{"formula": "ordered SnS₀.₅Se₀.₅", "sg": "Pmc2₁", "case": "two-dimensional (2D) nanosheet, 3 layers", "xc": "revTPSS", "computed Eg^dir [eV]": 1.033}
{"formula": "ordered Sr₀.₅Ca₀.₅Cu₅", "sg": "P6/mmm", "case": "V_Cu⁰ defect (site 1 of 3), 36-atom cell, from the pure elements", "xc": "MACE-MPA-0 (machine-learned potential)", "energy of formation [eV]": 0.75}
{"formula": "ordered WS₁.₅Te₀.₅", "sg": "P3m1", "case": "Br_S defect (site 3 of 3), 1 in 12", "xc": "PBE+D3(BJ)", "a-axis lattice constant [Å]": 3.247, "unit-cell parameter c [Å]": 12.58, "average distance from the dopant site to its 3 nearest neighbors [Å]": 2.651, "atomic volume change ΔΩ/Ω0 [%]": 1.241}
{"formula": "indium arsenide (InAs)", "case": "(001)-cut slab, about 14 Å thick, with Bi for the outermost As", "xc": "GGA-PBE", "mean nearest-neighbour distance [Å]": 2.856, "geometric thickness (center to center of the outermost atoms) [Å]": 14.15, "distance from a substituted site to the nearest host atom in the film [Å]": 3.151}
{"formula": "BiSbTe₃", "case": "two-dimensional (2D) nanosheet", "xc": "PBE+D3(BJ)", "remark": "doubtful", "CBM depth below vacuum [eV]": 3.48}
{"formula": "Ag-Pb compound AgPb", "sg": "Pm3̄m", "case": "(110) surface, 10.3 Å film", "xc": "GGA-PBE", "surface energy per unit area [J/m²]": 0.40}
{"formula": "chalcopyrite ZnSiP₂", "xc": "TPSS", "remark": "doubtful: it includes the strain energy of another functional's geometry", "enthalpy of formation [eV atom⁻¹]": -0.31, "measured": "formation enthalpy = -123.9 kJ/mol"}
{"formula": "HfSnS₂Se₂", "sg": "Pm", "xc": "MACE-MPA-0+D3(BJ) (machine-learned potential)", "lowest zone-centre optic mode frequency (negative when imaginary) [cm-1]": 55.39}
{"formula": "(100)-oriented B11 ZrAg surface", "case": "6.9 Å film", "xc": "DFT-LDA", "work function [eV]": 3.83}
{"formula": "(0001)-oriented hexagonal K₃Sb surface", "case": "21.4 Å film", "xc": "GGA-PBE", "computed Eg^dir [eV]": 0.549, "measured": "K3Sb (hexagonal, P63/mmc): band gap = 1.1 eV (n-type photocathode)"}
{"formula": "SiSe₂", "sg": "C2/c", "case": "P_Se defect, 1 in 24", "xc": "PBE+D3(BJ)", "total spin magnetic moment of the cell [μ_B]": 1, "maximum site-projected spin moment [μ_B]": 0.277}
{"formula": "delta′-Ti₂N", "sg": "I4₁/amd", "case": "V_N⁰ defect, 30-atom cell", "xc": "GGA-PBEsol", "mean outward relaxation of the nearest neighbours around the defect [Å]": 0.021, "maximum atomic displacement in the host lattice [Å]": 0.074}
{"formula": "hexagonal H₂CdO₂", "xc": "rev-vdW-DF2", "volume per atom [Å3/atom]": 10.0, "measured": "H2CdO2 (Cm): volume = 9.85 Å³/atom (diffraction)"}
{"formula": "(101̄0)-oriented hcp Co surface", "case": "6.5 Å film", "xc": "GGA-PBE", "work function [eV]": 4.70, "measured": "Co (P63/mmc): work function = 4.97 eV (photoelectric)"}
{"formula": "TaNbCN", "sg": "R3m", "xc": "MACE-MPA-0 (machine-learned potential)", "volume per atom [Å3/atom]": 11.2}
{"formula": "Fe2Co", "sg": "Fmmm", "case": "(100) surface, 5.6 Å film", "xc": "DFT-LDA", "remark": "doubtful: it includes the strain energy of another functional's geometry", "surface energy per unit area [J/m²]": 3.51}
{"formula": "indium gallium aluminum antimonide (InGaAlSb₃)", "sg": "P3m1", "case": "In_Al⁰ defect, 24-atom cell", "xc": "GGA-PBE", "computed gap between the highest occupied and lowest unoccupied levels [eV]": 0.000}
{"formula": "ScBiAlGaO₆", "sg": "R3", "xc": "WC", "enthalpy of formation [eV atom⁻¹]": -2.43}
{"formula": "ordered InAs₀.₇₅P₀.₂₅", "sg": "P4̄3m", "case": "V_P⁰ defect, 32-atom cell", "xc": "GGA-PBEsol", "remark": "doubtful", "total spin magnetic moment of the cell [μ_B]": 0.287, "maximum site-projected spin moment [μ_B]": 0.017}
{"formula": "(100)-oriented rutile GeO₂ surface", "case": "4.4 Å film", "xc": "rigid-ion Morse (force field)", "surface energy per unit area [J/m²]": 2.05}
{"formula": "ordered Zr₀.₅Ti₀.₅Si", "sg": "Pmc2₁", "xc": "GGA-PBEsol", "electronic density of states near the Fermi level (within about 0.4 eV) [states/eV per atom]": 0.370}
{"formula": "GeSb₂Se₄", "sg": "R3m", "case": "two-dimensional (2D) nanosheet, 1 layer", "xc": "optB86b-vdW", "remark": "doubtful", "ionisation energy [eV]": 5.00}
{"formula": "MgZnO2", "sg": "Pmma", "case": "In substituting for Zn, 1 in 8", "xc": "optB88-vdW", "remark": "doubtful: it includes the strain energy of another functional's geometry", "substitution energy [eV]": 1.80}
{"formula": "scandium niobium oxide (ScNbO₄)", "sg": "I4̄m2", "xc": "mBJ", "remark": "doubtful", "orientationally averaged effective hole mass (harmonic average) [m0]": 2.760}
{"formula": "ordered Cd₀.₅Mg₀.₂₅Hg₀.₂₅S₀.₅Te₀.₅", "sg": "Cm", "xc": "GGA-PBEsol", "volume per atom [Å3/atom]": 28.9}
{"formula": "4H-Ge", "sg": "P63/mmc", "case": "neutral Ge vacancy (site 1 of 2), 32-atom cell, from the pure elements", "xc": "PET-OMat-S (machine-learned potential)", "energy of formation [eV]": 2.36}
{"formula": "niobium tungsten sulfide (NbWS₄)", "sg": "Pm", "case": "two-dimensional (2D) nanosheet, 2 layers", "xc": "GGA-PBE", "electronic density of states near the Fermi level (within about 0.2 eV) [states/eV per atom]": 0.368}
{"formula": "hafnium tungsten oxide (HfWO₄)", "sg": "I4̄m2", "case": "(100) surface, 4.0 Å film", "xc": "GGA-PBE", "surface energy per unit area [J/m²]": 0.79}
{"formula": "wurtzite InN", "sg": "P63mc", "case": "(10-10) surface, 12.4 Å film", "xc": "HSEsol", "computed energy gap [eV]": 0.85, "measured": "bulk InN (P63mc): band gap = 0.69 eV"}
{"formula": "(100)-oriented ordered In₀.₈Al₀.₂Sb surface", "sg": "Imm2", "case": "4.6 Å film", "xc": "GGA-PBEsol", "surface energy per unit area [J/m²]": 0.41}
{"formula": "calcium palladium germanide (CaPd₂Ge₂)", "sg": "I4/mmm", "case": "Ga_Ge defect, 10% Ga", "xc": "GGA-PBE", "a-axis lattice constant [Å]": 4.362, "unit-cell parameter c [Å]": 10.16, "average distance from the dopant site to its 5 nearest neighbors [Å]": 2.540, "atomic volume change ΔΩ/Ω0 [%]": 0.172}
{"formula": "BaSrTi2O6", "sg": "Fm-3m", "xc": "GGA-PBEsol", "remark": "doubtful: it includes the strain energy of another functional's geometry", "energy of mixing ΔE_mix (reference states: SrTiO₃ and BaTiO₃, both in space group I4/mcm) [meV/atom]": 8.211}